SevenNet-l3i5+D3(BJ) (machine-learned potential) run on sinoite (disilicon dinitride oxide), +2% biaxial strain in the (001) plane finished: volume = 12.3 Å³/atom; vs experiment: unstrained Si2N2O (Cmc21): volume = 11.70 Å³/atom (diffraction)
DFT-r2SCAN run on calcium titanate (CaTiO3) [No. 99] finished: volume = 11.7 Å³/atom; vs experiment: CaTiO3 (Pnma): volume = 11.17 Å³/atom (diffraction)
AM05 run on Al2FeMnSn2 [No. 115], -2.4% biaxial strain in the (001) plane finished: volume = 16.0 Å³/atom
DFT (LDA) run on TaSbO5 [I4mm] finished: volume = 18.3 Å³/atom
DFT-r2SCAN run on GaSnAs2 [R-3m], at 7.5 GPa finished: volume = 19.6 Å³/atom
PBE+D3(BJ) run on HfS2Se2Sn [No. 156] finished: volume = 23.5 Å³/atom
DFT-PBEsol run on GePtZr [No. 216] finished: volume = 19.2 Å³/atom; vs experiment: GePtZr (Pnma): volume = 16.91 Å³/atom (295 K, diffraction)
DFT-PBE run on AuGaH2O4 [No. 6] finished: volume = 9.4 Å³/atom
PBE+D3(BJ) run on Se2Te2TiW [No. 187] finished: volume = 22.4 Å³/atom
DFT (LDA) run on hafnium nitride (HfN) [No. 187] finished: volume = 11.5 Å³/atom; vs experiment: HfN (Fm-3m): volume = 11.53 Å³/atom (diffraction)
DFT-r2SCAN run on Hf3Si8V [No. 21] finished: volume = 15.1 Å³/atom
DFT-PBEsol run on ordered Sn0.5Si0.5O2 [No. 3] finished: volume = 14.8 Å³/atom